Calculated properties

Calculations on AlB2-type chromium diboride (P6/mmm) with LDA yield a DOS within ~0.2 eV of E_F of 0.859 states/eV per atom, an average band velocity magnitude at E_F of 2.626 10⁵ m/s, a DOS spin polarization near E_F of 48.93 % and a maximum spin magnetic moment on a single atom of 0.759 μ_B. Measurements on CrB2 (P6/mmm) find an ordered moment of 0.5 μB (for Cr, in a cycloidal order, by neutron scattering, on a very thin sample).

Calculations on GeSi3 (Cc) ([100] axis strained uniaxially by -1.5%) with GFN1-xTB (tight binding) yield a DOS within ~0.2 eV of E_F of 0.106 states/eV per atom, a strain-induced change in total energy of 1.456 meV atom⁻¹ and a uniaxial stress σ (positive in tension) of -1.548 GPa.